β-Zr2N2S / DFT (PBEsol) (remark: without LO-TO splitting) / top zone-centre optical mode 630 cm^-1
Cd1 Hg1 S4 Zn2 in P3m1, trigonal, at 8 GPa / DFT (PBE) (remark: doubtful) / mean electronic dielectric constant ε_∞ 6.867 / polarization-averaged long-wavelength refractive index 2.620
BaMnO2 in R-3m / r2SCAN+rVV10 / magnetic moment 1.25 μ_B/atom
Bi1 S1 Sc1 Te2, sheet / DFT (PBEsol) (remark: doubtful) / E_vac − E_VBM 5.80 eV
Al4Se3S in P3m1 / PBEsol+D3 / formation energy from the elements -0.72 eV per atom
Al1 Cu1 Pt1 in F-43m, cubic / DFT (PBE) / c44 6.65 GPa
SnPbZr2O6 in Pmm2 / r2SCAN+rVV10 / hole effective mass (harmonic mean over directions) 0.584 m_0
Lu2Si2O7 in C2/m / DFT (PBE) / calculated density 6.166 g/cc / average nearest-neighbor distance ⟨d_NN⟩ 1.744 Å / unit-cell parameter a 6.764 Å / cell length b 8.869 Å / c 4.761 Å / cell angle beta (conventional cell) 102.3 deg; vs measured: density 6.1 g/cm³ (type C (monoclinic), powder, X-ray density), a = 6.762, b = 8.835, c = 4.711 Å (293 K, X-ray diffraction, on the paper's own axes)
C2 Mo1 Ta1 in R-3m, rhombohedral / RPBE (remark: doubtful: it includes the strain energy of another functional's geometry) / formation energy from the elements -0.25 eV per atom
ScInAlGaN4 in Imma, +1.6% biaxial strain in the (010) plane / DFT (PBEsol) / electron effective mass 0.26 m_0
Hf2 Rh1 in I4/mcm, tetragonal, +2% biaxial strain in the (100) plane / r2SCAN meta-GGA / c 5.776 Å / calculated density 13.01 g/cc / average nearest-neighbor distance ⟨d_NN⟩ 2.746 Å / shortest bond length from Rh to its first coordination sphere 2.746 Å / largest Rh–ligand distance in the first coordination shell 2.888 Å / out-of-plane strain ε_⊥ for the (100) orientation -2.723 %
Mn2 Pd5 Pt1 in P4/mmm, tetragonal, +0.8% biaxial strain in the (110) plane / PET-OMat-S (machine-learned potential) / V/N 15.2 Å³ per atom
Ag1 Cu1 Hg1 I4 in P222, orthorhombic / DFT (PBE) / formation energy from the elements -0.39 eV per atom
Mn2CoO3 in P-3m1 / DFT (PBEsol) / magnetic moment 1.85 μ_B/atom
zinc-blende Si0.5Ge0.5 / optB88-vdW / formation energy from the elements 0.05 eV per atom
Ga3Al3P5As in Pmm2, -1% uniaxial strain along [100] / GFN1-xTB (tight binding) / energy relative to the unstrained structure 0.632 meV atom⁻¹ / σ (uniaxial, tension positive) -0.947 GPa
V1 Zr7 in P-6m2, hexagonal / DFT (PBEsol) / calculated density 6.669 g/cc / average nearest-neighbor distance ⟨d_NN⟩ 3.015 Å / unit-cell parameter a 3.171 Å / c 19.72 Å / average nearest-neighbor distance at the 12-coordinate Zr site 3.141 Å
Ga1 N3 Sc1 Y1 in P3m1, trigonal / DFT (PBE) / bulk modulus B 179 GPa
Ge2 Mo1 Si4 W2 in Cm, monoclinic / MACE-MPA-0 (machine-learned potential) / V/N 14.1 Å³ per atom
Hg4 S1 Se1 Te2 in Pm, monoclinic, Pm order with 46% unlike pairs / DFT (PBEsol) / V/N 30.7 Å³ per atom
Ag1 Au4 La2 Pb1 in R-3m, rhombohedral, -2% biaxial strain in the (10-10) plane / PET-MAD-S 1.6 (machine-learned potential) / V/N 23.3 Å³ per atom
TiWC2 in R-3m / rev-vdW-DF2 / computed band gap 0.00 eV
ordered Hg0.5Zn0.5S in P3m1, trigonal / r2SCAN meta-GGA (remark: doubtful: it includes the strain energy of another functional's geometry) / formation energy from the elements -0.59 eV per atom
C1 N5 Nb2 Zr4 in Pm, monoclinic, -2% biaxial strain in the (100) plane / DFT (PBEsol) / largest Nb–ligand distance in the first coordination shell 2.324 Å / out-of-plane strain ε_⊥ for the (100) orientation 1.716 %